Within r²SCAN, Be1 Eu1 Si1 in #194 is found to have a largest atomic moment of 6.73 μB, a magnetisation of 1.39 T, a size of the spin polarisation at Fermi level of 93 % and a lead of parallel spins over the best other order of 37 meV per magnetic atom.
As measured, YCo3 (R-3m) has an ordered moment of 0.4 μB (single crystal, for Co, polarised neutron diffraction) and a saturation moment per atom of 0.38 μB (crystalline, average Co moment). Within r²SCAN, YCo3 in Cmcm is found to have a largest atomic moment of 1.92 μB, a magnetisation of 0.80 T, a size of the spin polarisation at Fermi level of 49 % and a lead of parallel spins over the best other order of 50.6 meV per magnetic atom.
Within r²SCAN+rVV10, Ca3 Mg3 N4 in #6 is found to have a density of 2.95 g/cm³ and a cohesive energy of 4.08 eV/atom.
Be1 H4 Mg1 in #63 was studied in HSE06, where its calculated least direct gap equals 4.61 eV, its density equals 1.16 g/cm³ and its energy above competing phases equals 13 meV/atom.
Within r²SCAN+U, Mn2 Na1 O4 in #74 (remark: the magnetic order is undecided) is found to have a largest atomic moment of 3.44 μB, a magnetisation of 1.04 T and a lead of parallel spins over the best other order of 1 meV per magnetic atom.
Rb2InGaH4 in C2/m was studied in r²SCAN, where its formation energy equals -0.27 eV/atom.
Within DD-r²SCANH with spin-orbit coupling, ordered Cs₀.₅Na₀.₅F in #129 is found to have a calculated band gap of 10.96 eV.
Cu1 K1 Rb2 Se2 in #160 was studied in PBEsol, where its calculated least direct gap equals 2.11 eV.
Cl6 Mo1 V1 in #43 was studied in r²SCAN+U+rVV10, where its magnetic moment equals 0.62 μB/atom.
Within r²SCAN, tetragonal Sr₂FeOsO₆ is found to have a volume of 12.2 Å³/atom.
Ba2Ac3As4 in C2/m was studied in r²SCAN, where its density equals 5.99 g/cm³, its energy above competing phases equals 43 meV/atom and its cohesive energy equals 4.42 eV/atom.
Within PBE, C4 Ni1 Sc3 in #71 is found to have a magnetic moment of 0.00 μB/atom.
Within r²SCAN, Cs1 Fe2 K1 S4 in #5 is found to have a volume of 26.4 Å³/atom.
Within r²SCAN, Co1 Fe2 Mn1 Sc2 in #12 is found to have a largest atomic moment of 3.15 μB, a magnetisation of 0.94 T, a size of the spin polarisation at Fermi level of 39 % and a lead of parallel spins over the best other order of 58 meV per magnetic atom.
Within r²SCAN, Sr2MgIrO6 in C2/m is found to have a formation energy of -2.32 eV/atom.
Within HSE06, Au2 Cs1 Li1 Te2 in #66 is found to have a calculated least direct gap of 2.19 eV.
Mn3Si2B3O12 in Ia-3d was studied in r²SCAN+U, where its density equals 4.56 g/cm³, its energy above competing phases equals 157 meV/atom and its states at Fermi level equals 0.47 per eV per atom.
Within r²SCAN+rVV10, Ge2 In1 Rb1 Te6 in #1 is found to have a density of 5.12 g/cm³, an energy above competing phases of 1 meV/atom and a cohesive energy of 3.05 eV/atom.
F2 Mn1 Na2 O4 S1 in #11 was studied in r²SCAN, where its density equals 2.89 g/cm³, its energy above competing phases equals 75 meV/atom and its cohesive energy equals 4.32 eV/atom.
Be1 H1 O5 Sc1 Si1 in #14 was studied in r²SCAN+rVV10, where its magnetic moment equals 0.00 μB/atom.
Within r²SCAN+U, Ca1 O3 V1 in #15 is found to have a formation energy of -2.94 eV/atom.
Within r²SCAN, Al4 Ba3 Si2 in #189 is found to have a magnetic moment of 0.00 μB/atom.
Within r²SCAN+rVV10, Ba2 Br2 Cu5 O6 in #44 (remark: the magnetic order is undecided) is found to have a magnetic moment of 0.07 μB/atom.
Ca1 O6 Os1 Pb2 in #14 was studied in a test of r²SCAN's magnetic order (no splitting calculated), where its mean altermagnetic splitting in HSE06 equals 0.000 eV.
Ag2 O7 P2 in #12 was studied in r²SCAN, where its largest atomic moment equals 0.44 μB, its magnetisation equals 0.00 T and its lead of parallel spins over the best other order equals -54 meV per magnetic atom.
Within r²SCAN, Co2 Cs2 O5 in #165 is found to have an energy above competing phases of 96 meV/atom.
O6 Ta3 V1 in #1 was studied in PBE, where its formation energy equals -2.36 eV/atom.
Br3 Sr1 Tl1 in #62 was studied in HSE06, where its calculated least direct gap equals 3.96 eV.
Within r²SCAN, Li1 Nd1 S2 in #51 is found to have a formation energy of -1.97 eV/atom.
Experimentally, Ge (diamond structure, Fd-3m) has a cohesive energy of 372 kJ/mol. Experimentally, Ge (diamond, Fd-3m) has a density of 5.35 g/cm³ (293 K). Within PBE, beta-tin germanium is found to have a density of 6.25 g/cm³, an energy above competing phases of 229 meV/atom, a cohesive energy of 3.50 eV/atom and a states at Fermi level of 0.40 per eV per atom.
Ag1 Lu1 Pb1 in #189 was studied in r²SCAN, where its formation energy equals -0.36 eV/atom.
CaMg2Mn6P6 in P-3m1 was studied in r²SCAN+rVV10, where its formation energy equals -0.75 eV/atom.